Computed values

HSE06 run on GaAs, +1.5% biaxial strain in the (001) plane finished: calculated band gap = 1.15 eV [experiment: unstrained GaAs (F-43m): band gap = 1.42 eV (296 K, photoluminescence peak)]
PBEsol run on RhRu5 [P-6m2] finished: calculated band gap = 0.00 eV
r2SCAN run on rock-salt ScS [Fm-3m], +1% biaxial strain in the (111) plane finished: calculated band gap = 0.00 eV [experiment: unstrained ScS (Fm-3m): band gap = 0 eV (metallic, no gap)]
LDA run on Mg6Sb3As [Cm] finished: calculated band gap = 0.22 eV
PBEsol run on TiNi [Cmcm], on the lattice of ZrNi finished: calculated band gap = 0.00 eV [experiment: unstrained TiNi (austenite, Pm-3m): band gap = 0 eV (metallic, no gap)]
PBEsol run on Ba2N [R-3m], +4.5% shear strain between [11-20] and [0001] finished: calculated band gap = 0.00 eV [experiment: unstrained Ba2N (R-3m): band gap = 0 eV (metallic, no gap)]
LDA run on B3 BeS, at 3 GPa finished: calculated band gap = 2.84 eV [experiment: BeS (F-43m) at ambient pressure: band gap = 5.5 eV]
PBEsol run on Al2Mo [I4/mcm], on the lattice of Al2Cu finished: calculated band gap = 0.00 eV [experiment: unstrained Al2Mo (phase not stated): band gap = 0 eV (metallic, no gap)]